Task: estimate the DFT-PBEsol result for Al$_{2}$GaIn$_{4}$P$_{7}$ (R3m, #160) (-1% uniaxial strain along [0001]).
Answer: lattice parameter along the a axis 4.037 Å, c lattice constant 68.50 Å, ρ$_{calc}$ 4.120 g/cm^3, average distance from each atom to its closest neighbor 2.418 Å, minimum first-shell distance around Al 2.344 Å and d$_{max}$ from Al to its first coordination shell 2.428 Å

Q: What does DFT-PBEsol give for ordered In$_{0.8}$Ga$_{0.2}$P$_{0.4}$As$_{0.6}$ (R3m, #160) (+0.5% biaxial strain in the (11-20) plane)?
A: The lattice parameter along the a axis is 4.195 Å, the c lattice constant is 51.63 Å, the ρ$_{calc}$ is 5.187 g/cm^3, the average distance from each atom to its closest neighbor is 2.547 Å, the minimum first-shell distance around P is 2.502 Å and the d$_{max}$ from P to its first coordination shell is 2.563 Å.

Task: estimate the PBE+D3(BJ) result for InBi (indium monobismuthide) (P4/nmm, #129).
Answer: lattice parameter along the a axis 4.911 Å, c lattice constant 4.888 Å, ρ$_{calc}$ 9.122 g/cm^3 and average distance from each atom to its closest neighbor 3.134 Å
In the lab, it shows a = 4.991, c = 4.776 Å (single crystal, single-crystal X-ray diffraction).

Q: What does DFT-PBEsol give for PbZrO$_{3}$ (lead(II) zirconate) (Amm2, #38) (-1.5% biaxial strain in the (100) plane)?
A: The lattice parameter along the a axis is 4.159 Å, the cell parameter along the b axis is 5.773 Å, the c lattice constant is 5.907 Å, the ρ$_{calc}$ is 8.113 g/cm^3, the average distance from each atom to its closest neighbor is 2.091 Å and the minimum first-shell distance around Pb is 2.357 Å.
Experimentally, PbZrO3 (Amm2) has a = 4.134, b = 5.89, c = 5.897 Å (diffraction, on the paper's own axes). Experimentally, unstrained PbZrO3 (Pbam) has a density of 8.3 g/cm³.

Q: What does DFT-PBEsol give for B$_{2}$Co$_{2}$FeNi (Fmm2, #42) (-3% biaxial strain in the (100) plane)?
A: The lattice parameter along the a axis is 4.309 Å, the cell parameter along the b axis is 6.839 Å, the c lattice constant is 6.741 Å, the ρ$_{calc}$ is 8.492 g/cm^3, the average distance from each atom to its closest neighbor is 2.076 Å and the minimum first-shell distance around B is 2.069 Å.

Task: estimate the DFT-r2SCAN result for In$_{3}$Ru (P4$_{2}$/mnm, #136) (-1.5% uniaxial strain along [001]).
Answer: lattice parameter along the a axis 7.063 Å, c lattice constant 7.197 Å, ρ$_{calc}$ 8.243 g/cm^3, average distance from each atom to its closest neighbor 2.673 Å, minimum first-shell distance around In 2.668 Å and d$_{max}$ from In to its first coordination shell 2.777 Å
Measurements on unstrained In3Ru (P42/mnm) find a = 7.003, c = 7.247 Å (diffraction).

Task: estimate the PBE+U result for Cr$_{3}$Li$_{2}$O$_{8}$Sb (R-3m, #166).
Answer: lattice parameter along the a axis 6.009 Å and c lattice constant 14.95 Å

Task: estimate the DFT-r2SCAN result for Ga$_{2}$InN$_{3}$ (P6$_{3}$mc, #186).
Answer: lattice parameter along the a axis 3.297 Å, c lattice constant 16.23 Å, ρ$_{calc}$ 6.439 g/cm^3 and average distance from each atom to its closest neighbor 1.971 Å

Q: What does DFT-r2SCAN give for Zr4Al3C6 (P63/mmc) (+3% uniaxial strain along [0001])?
A: The lattice parameter along the a axis is 3.332 Å, the c lattice constant is 34.03 Å, the ρ$_{calc}$ is 5.256 g/cm^3, the average distance from each atom to its closest neighbor is 2.180 Å, the minimum first-shell distance around C is 1.924 Å and the d$_{max}$ from C to its first coordination shell is 2.416 Å.

Q: What does rev-vdW-DF2 give for ordered GeS$_{0.25}$Se$_{0.5}$Te$_{0.25}$ (Pm, #6)?
A: The lattice parameter along the a axis is 4.477 Å, the cell parameter along the b axis is 3.917 Å, the c lattice constant is 10.99 Å, the ρ$_{calc}$ is 5.239 g/cm^3, the average distance from each atom to its closest neighbor is 2.563 Å and the angle β between the conventional lattice vectors a and c is 90.69 degrees.

Task: estimate the DFT-PBEsol result for CuTi (P-6m2, #187).
Answer: lattice parameter along the a axis 2.649 Å, c lattice constant 4.527 Å, ρ$_{calc}$ 6.725 g/cm^3, average distance from each atom to its closest neighbor 2.649 Å and shortest interatomic distance involving Cu 2.649 Å
In the lab, CuTi (amorphous) shows a density of 6.25 g/cm³.

Task: estimate the PBE+D3(BJ) result for WVS4 (P-6m2).
Answer: lattice parameter along the a axis 3.149 Å, c lattice constant 11.85 Å, ρ$_{calc}$ 5.923 g/cm^3 and average distance from each atom to its closest neighbor 2.376 Å

Task: estimate the DFT-PBEsol result for GeNi$_{3}$PtSi$_{3}$ (Pm, #6) (+1.5% uniaxial strain along [100]).
Answer: lattice parameter along the a axis 5.344 Å, cell parameter along the b axis 3.392 Å, c lattice constant 5.735 Å, ρ$_{calc}$ 8.435 g/cm^3, average distance from each atom to its closest neighbor 2.323 Å and minimum first-shell distance around Ge 2.361 Å

Q: What does DFT-PBEsol give for Ge$_{2}$Ni$_{3}$Zn$_{3}$ (Pm, #6) (+0.5% biaxial strain in the (001) plane)?
A: The lattice parameter along the a axis is 4.455 Å, the cell parameter along the b axis is 4.225 Å, the c lattice constant is 5.327 Å, the ρ$_{calc}$ is 8.571 g/cm^3, the average distance from each atom to its closest neighbor is 2.505 Å and the minimum first-shell distance around Ni is 2.497 Å.

Task: estimate the DFT-PBEsol result for ordered ZnS$_{0.8}$Se$_{0.2}$ (R3m, #160).
Answer: lattice parameter along the a axis 3.827 Å, c lattice constant 47.01 Å, ρ$_{calc}$ 4.461 g/cm^3 and average distance from each atom to its closest neighbor 2.332 Å

Q: What does DFT-PBEsol give for AsFSr$_{2}$ (P4/mmm, #123) (-1% biaxial strain in the (001) plane)?
A: The lattice parameter along the a axis is 4.948 Å, the c lattice constant is 4.088 Å, the ρ$_{calc}$ is 4.466 g/cm^3, the average distance from each atom to its closest neighbor is 2.658 Å, the minimum first-shell distance around As is 3.209 Å and the d$_{max}$ from As to its first coordination shell is 3.209 Å.